First-principles data

compound  space group  case  measured  method  remark  result
Ba₂SrMoO₆  Fm3̄m  -  -  MS-PBEl  doubtful  hole effective mass (harmonic mean over directions) 2.018 m_0
VTe₂  Pa3̄  -  -  DFT-LDA  -  aggregate shear-wave velocity VS 2.473 km/s; Debye characteristic temperature from elastic data 283.3 K
Sb₁₀Te₃  R3̄m  -  -  PET-MAD-S 1.6 (machine-learned potential)  doubtful: it includes the strain energy of another functional's geometry  enthalpy of formation -0.05 eV per atom
Mg₅PrLu₂  I4/mmm  -  -  DFT (PBEsol)  -  largest atomic spin magnetic moment 2.088 μB
Zn₃MnO₄  Pmmm  -  -  MACE-MPA-0 (machine-learned potential)  -  Debye characteristic temperature from elastic data 455.6 K
PtMn  P4/mmm  +2.25% uniaxial strain along [100], other dimensions held  unstrained PtMn (P4/mmm): band gap 0 eV (metallic, no gap)  DFT (PBEsol)  -  computed bandgap 0.00 eV
Ni₄InSn₂Sb  I4/mmm  -  -  DFT (r2SCAN)  without LO-TO splitting  highest optical phonon frequency at Γ 199 cm-1
MgZn₅S₄Se₂  P3m1  under 1 GPa  -  GW (G₀W₀@HSE06)  -  computed bandgap 3.32 eV
LaZrN2  R-3m  +2.25% biaxial strain in the (0001) plane, other dimensions held  -  SG4  -  DOS within ~0.2 eV of EF 0.271 states/eV per atom; avg. Fermi velocity vF 7.383 10⁵ m/s; energy difference ΔE with respect to the unstrained lattice 17.43 meV/atom; mean biaxial stress (tension positive) 8.590 GPa
ZrTaMo₄  Cmmm  +3.6% shear, axes [010] and [001]  -  WC  -  DOS within ~0.2 eV of EF 0.548 states/eV per atom
VFe8  I4/mmm  +1.5% biaxial strain in the (001) plane  -  MACE-MPA-0 (machine-learned potential)  -  energy difference ΔE with respect to the unstrained lattice 4.423 meV/atom; mean biaxial stress (tension positive) 3.939 GPa
Pd₆CoSi₇  P4/mmm  -  -  DFT (PBEsol)  without LO-TO splitting  highest optical phonon frequency at Γ 387 cm-1
Rb₂SrCaAsP  Pm  -  -  PBE0  -  computed bandgap 2.46 eV
Sr2Ca2AsBiO  I4mm  -1.5% biaxial strain in the (110) plane  -  DFT (PBEsol)  -  strong-absorption onset (α = 10 μm⁻¹) 1.927 eV; reflectance (589 nm) 36.59 %; real refractive index (589 nm) 3.862; real refractive index (193 nm) 1.217; 193 nm extinction coefficient 1.774
Mg3SSe2  P3m1  -  -  DFT (PBEsol)  -  hole effective mass (harmonic mean over directions) 0.702 m_0
MoTlOF₂  P4/mmm  -  -  LAK  -  DOS within ~0.2 eV of EF 0.398 states/eV per atom; spin polarisation of the electronic states near the Fermi level -21.30 %